Calculated properties

r2SCAN gives TiTaAl (P6$_{3}$/mmc, hexagonal) a ρλ figure of merit for c-axis transport of 19.16 10⁻¹⁶ Ω m². QSGW predicts that BaAsO$_{3}$ (Fm-3m, cubic) has a calculated electronic band gap of 2.02 eV. PBEsol predicts that CdN$_{6}$ (C2, monoclinic) has an electron band mass of 0.86 m_e. r2SCAN gives ordered In$_{0.625}$Al$_{0.375}$As (R3m, rhombohedral) (in the In$_{5}$Al$_{3}$P$_{8}$ lattice) an average nearest-neighbor distance of 2.459 Å and a mean distance d$_{avg}$ of the 4 nearest atoms from the As site of 2.490 Å. PET-OMAD-S (machine-learned potential) predicts that Cu$_{2}$ZnSiSe$_{4}$ (I-42m, tetragonal) has a bulk modulus of 71 GPa. rVV10 predicts that sudovikovite (PtSe$_{2}$) has a mean atomic volume of 21.8 Å³/atom. Experimentally, it has a volume of 20.18 Å³/atom (diffraction). r2SCAN predicts that ScPd$_{2}$Si$_{2}$ (I4/mmm, tetragonal) has a DOS near E$_{F}$ (about ±0.2 eV) of 0.520 states/eV per atom. PET-OMAD-S (machine-learned potential) predicts that Ta$_{3}$ZrW$_{2}$ (P4/mmm, tetragonal) (+1% axial strain in the [001] direction) has a lowest optical phonon frequency at Γ (imaginary shown as negative) of 62.90 cm-1.